DFT results

At the DFT-PBEsol level, ScTiP2 (R-3m) shows an elastic constant C13 of 90.16 GPa, an elastic constant C33 of 196.0 GPa, an elastic constant C44 of 104.7 GPa, a Poisson's ratio (Hill average) of 0.245, a longitudinal speed of sound in a polycrystal of 7.611 km/s and a transverse speed of sound in a polycrystal of 4.423 km/s.
At the DFT-r2SCAN level, Rb₂VMnF₆ (Fm3̄m) shows a volume of 15 Å³ per atom.
At the DD-r²SCANH level, YInGaAlAs₄ (Pm) shows a calculated smallest direct gap of 1.466 eV.
According to DFT-PBEsol, L12 TiPt3 (Pm-3m) (on the lattice of HfPt3) has a density of states within about 0.2 eV of the Fermi level of 0.442 states/eV per atom and a mean Fermi velocity of 2.443 10⁵ m/s.
According to DFT-HSE06, HfTa5N6 (P-6m2) has a volume of 11 Å³ per atom.
At the SOGGA level, SnPb₅S₂Se₄ (C2/m) shows a formation energy of -0.5 eV per atom.
According to HSEsol, calcium metaniobate (C2/m) has a volume of 13 Å³ per atom. Experiment gives CaNb2O6 (Pbcn) a volume of 12.41 Å³/atom (diffraction).
According to DFT-PBEsol, PdAuMg (I4mm) has a resistivity times mean free path, ρλ (in the basal plane) of 11.51 10⁻¹⁶ Ω m² and a resistivity times mean free path, ρλ (along c) of 9.857 10⁻¹⁶ Ω m².
At the DFT-r2SCAN level, ZnMoN₂ (P6₃/mmc) (-1.5% biaxial strain in the (10-10) plane) shows a volume of 10 Å³ per atom.
According to HSEsol, MnP-type WP (Pnma) (-1% uniaxial strain along [100]) has a density of states within about 0.2 eV of the Fermi level of 0.294 states/eV per atom.
At the MGGAC level, InGa₂BAs₃P (Cm) shows a calculated smallest direct gap of 0.919 eV.
According to r²SCAN0, CaMo₂O₄ (I4₁/amd) has a volume of 12 Å³ per atom.
According to HISS, K₃Ta₂BiO₉ (P3̄m1) (+1.5% biaxial strain in the (0001) plane) (remark: without LO-TO splitting) has a highest zone-center phonon of 903 cm⁻¹.
According to r²SCAN+D3(BJ), Ag2InBS4 (I-4) (+2% biaxial strain in the (001) plane) has a lowest optical phonon at the zone centre (negative if imaginary) of 23.38 cm⁻¹, a mean electronic relative permittivity of 6.799 and a long-wavelength refractive index (mean over directions) of 2.607.
According to DFT-r2SCAN, HfAuCu₄ (F4̄3m) (at 4 GPa) has a lowest optical phonon at the zone centre (negative if imaginary) of 109.0 cm⁻¹.
According to DFT-PBEsol, MAX-phase niobium gallium carbide (-1.2% biaxial strain in the (11-20) plane) has a density of states within about 0.2 eV of the Fermi level of 0.426 states/eV per atom, an energy relative to the unstrained cell of 4.743 meV/atom and a mean in-plane stress, positive in tension of -4.572 GPa.
At the PET-OMat-S (machine-learned potential) level, Mg₃Ni₂Cu (Cmmm) shows a bulk modulus of 84 GPa.
At the DFT-HSE06 level, SrCdSbH (P3m1) shows a volume of 24 Å³ per atom.
According to HISS, NaLuAs₂O₆ (R3) has a calculated band gap of 2.7 eV.
According to DFT-r2SCAN, CdIn2Te2Se2 (C2) (remark: without LO-TO splitting) has a highest zone-center phonon of 198 cm⁻¹.
According to DFT-HSE06, Ga₂GeS (I4̄2d) has a calculated band gap of 1.6 eV.
At the DFT-PBEsol level, calcium peroxide (Immm) (-1.5% biaxial strain in the (100) plane) shows an energy relative to the unstrained cell of 3.276 meV/atom and a mean in-plane stress, positive in tension of -2.536 GPa.
According to DFT-HSE06, Ca2SnPb3Te6 (C2) has a mean distance from Pb to its 6 nearest neighbours of 3.251 Å and a mean distance from Sn to its 6 nearest neighbours of 3.203 Å.
According to DFT-PBEsol, BSi₂As (I4̄2d) (+1% biaxial strain in the (100) plane, other dimensions held) has an energy relative to the unstrained cell of 2.579 meV/atom and a mean in-plane stress, positive in tension of 2.517 GPa.
According to DFT-PBEsol, RbK₂InCl₄ (P2/m) (-0.75% biaxial strain in the (001) plane) has a volume of 31 Å³ per atom.
At the DFT-r2SCAN level, lanthanum tantalate (I4₁/a) shows a lattice constant a of 5.408 Å, a lattice constant c of 11.61 Å, a density of 7.511 g/cm³ and a mean distance to the nearest neighbour of 1.976 Å.
According to DFT-HSE06, Tl3AsSe3 (R3m) (at 1 GPa) has a volume of 29 Å³ per atom. Experiment gives Tl3AsSe3 (R3m) at ambient pressure a volume of 28.50 Å³/atom (diffraction).
According to QSGW, SrCa₅O₆ (C2/m) has a calculated smallest direct gap of 7.589 eV.
According to DFT-HSE06, GaSb₃N₃As (P3m1) has a formation energy of 0.4 eV per atom.
According to MACE-MPA-0 (machine-learned potential), Ni₄In₇Sn (P4̄3m) has a bulk modulus of 71 GPa.
At the DFT-PBEsol level, MgTiAu₂Si₂ (P6̄m2) shows an elastic constant C13 of 72.41 GPa, an elastic constant C33 of 159.8 GPa, an elastic constant C44 of 69.28 GPa, a largest spin moment on one atom of 0.151 μB, a Poisson's ratio (Hill average) of 0.284 and a longitudinal speed of sound in a polycrystal of 4.873 km/s.
At the DFT-HSE06 level, InGa (P-6m2) shows a density of states within about 0.2 eV of the Fermi level of 0.383 states/eV per atom and a mean Fermi velocity of 15.61 10⁵ m/s.